Q: What does BLYP give for Ruddlesden-Popper strontium orthotitanate (remark: the highest polar mode's)?
A: The ω<sub>TO</sub>(Γ) is 500 cm⁻¹.

Q: What does r2SCAN give for Na2Ti6O13 in C2/m?
A: The unit-cell edge length a is 15.088 Å, the lattice parameter b is 3.725 Å, the c lattice constant is 9.202 Å and the beta is 98.88 degrees.

Task: estimate the r2SCANh result for beta-NaFeO2-type lithium thioindate.
Answer: unit-cell edge length a 6.924 Å, lattice parameter b 8.088 Å and c lattice constant 6.516 Å
In the lab, it shows a = 6.874, b = 8.033, c = 6.462 Å (orthorhombic wurtzite-type (beta-NaFeO2 type), Pna21 setting, X-ray diffraction, on the paper's own axes).

Q: What does HSEsol give for thorium oxytelluride (ThOTe) in #129?
A: The calculated E<sub>gap</sub> is 0.64 eV.
Measurements on it find an optical gap of 1.45 eV (at an unstated temperature, by optical absorption, on a single crystal).

Q: What does BLYP give for ω-tungsten diboride?
A: The C<sub>33</sub> is 569 GPa, the C<sub>44</sub> is 186 GPa and the C<sub>66</sub> is 203 GPa.

Task: estimate the rVV10 result for Zn2MoO4(SeO3) in P21.
Answer: mean atomic volume 14.3 A^3/atom
As measured, Zn2MoO4(SeO3) (P21) has a volume of 13.87 Å³/atom (293 K, diffraction).

Q: What does r2SCAN0 give for copper iron selenide (CuFeSe<sub>2</sub>) in #111?
A: The calculated E<sub>gap</sub> is 2.38 eV.

Q: What does PBEsol give for ZrSeS in P3m1?
A: The formation enthalpy is -1.46 eV per atom.